compound	space group	case	experimental value	theory	remark	result
CdV2O4	Cmcm	-	-	DFT-PBEsol	not the ground state	formation energy -1.91 eV per atom
PdNi2Co3FeMn	C2/c	-	-	DFT-r2SCAN	-	formation energy -0.07 eV per atom
BaHfV2O8	P-3m1	-	-	LDA+U	-	volume 15.9 Å³ per atom
BaGe7P12	R-3	+2% biaxial strain in the (0001) plane	unstrained BaGe7P12 (R-3): band gap = 1.6 eV (powder, diffuse reflectance)	RS-DDH	-	theoretical band gap 1.40 eV
In2Cu2Au7	Immm	-	-	MACE-MPA-0 (machine-learned potential)	-	lowest optical phonon at the zone centre (negative if imaginary) 35.65 cm⁻¹
C4H12Br4FeAs	F-43m	-	-	HSE06+D3	-	theoretical band gap 3.23 eV
Sc5Co4Sb	P4/mmm	spins alternating (110) planes	-	DFT-PBEsol	-	density 5.989 g/cm³; mean distance to the nearest neighbour 2.700 Å
SnPt2Y	P6_3/mmc	-	-	DFT-r2SCAN	-	lattice constant a 4.529 Å; lattice constant c 9.094 Å; density 12.29 g/cm³; mean distance to the nearest neighbour 2.802 Å; shortest distance from Y to its first shell of neighbours 2.998 Å; longest distance from Y to its first shell of neighbours 3.081 Å
TiZrGeSi3	C2	+2.4% [001] uniaxial strain	-	PET-MAD-S 1.6 (machine-learned potential)	-	volume 16.0 Å³ per atom
Nb2Ni	I4/mcm	-	-	DFT-r2SCAN	-	lattice constant a 6.200 Å; lattice constant c 4.856 Å; density 8.700 g/cm³; mean distance to the nearest neighbour 2.564 Å
AlIn3P3As	Cm	+1.2% (010) biaxial strain	-	r2SCAN+D3(BJ)	-	electron effective mass 0.09 electron masses
InSbSSe2	P3m1	ε = +1% along [11-20], all other strain components zero	-	M05-2X	-	theoretical smallest direct gap 2.867 eV; median energy of the optical transitions 5.873 eV
CsO2I	C2/c	-	-	DFT-PBEsol	-	density 5.306 g/cm³; mean distance to the nearest neighbour 2.154 Å; lattice constant a 7.522 Å; lattice constant b 7.620 Å; lattice constant c 7.229 Å; β of the conventional cell 118.2 °
Lu4CGa2	I4/mmm	-	-	SevenNet-0 (machine-learned potential)	-	lowest optical phonon at the zone centre (negative if imaginary) 36.63 cm⁻¹
Pd2Pt7La3	R-3m	-	-	PET-OMat-S (machine-learned potential)	-	elastic constant C44 42.65 GPa; Poisson's ratio (Hill average) 0.332; longitudinal speed of sound in a polycrystal 3.874 km/s; transverse speed of sound in a polycrystal 1.942 km/s; elastic Debye temperature 240.7 K
CoSi2 (cobalt disilicide)	C2/m	lattice fixed to that of CoGe2	CoSi2 (Fm-3m): bulk modulus = 158 GPa (298 K, 660 Å film on Si(100), from fitted C11 and C12, Brillouin scattering)	PET-OMat-S (machine-learned potential)	-	bulk modulus 72 GPa
C2H4FNO	P-1	-	-	r2SCAN+D3(BJ)	-	formation energy -0.68 eV per atom
IrCo3Ti4As4	P-43m	-	-	WC	-	theoretical smallest direct gap 0.988 eV
GaIn3Te4	P3m1	-	-	DFT (LDA)	doubtful: the gap is so narrow that the bands may be crossed or inverted	theoretical smallest direct gap 0.080 eV
bismuthinite (Bi2S3)	Pnma	at 2 GPa	Bi2S3 (Pnma) at ambient pressure: band gap = 1.3 eV (298 K)	HSE06+D3(BJ)	-	theoretical band gap 1.86 eV
Ag2B2S2TeSe	C2	-	-	r2SCAN+SOC	-	volume 18.5 Å³ per atom
RuY2LiO6	P2_1/c	-	-	DFT-HSE06	-	theoretical band gap 2.28 eV
Ga2Si2O7	C2/m	-1.2% [001] uniaxial strain	-	DFT-r2SCAN	-	theoretical band gap 4.48 eV
SrCa2Pd9	R-3m	-	-	MACE-MPA-0 (machine-learned potential)	without LO-TO splitting	highest zone-center phonon 221 cm⁻¹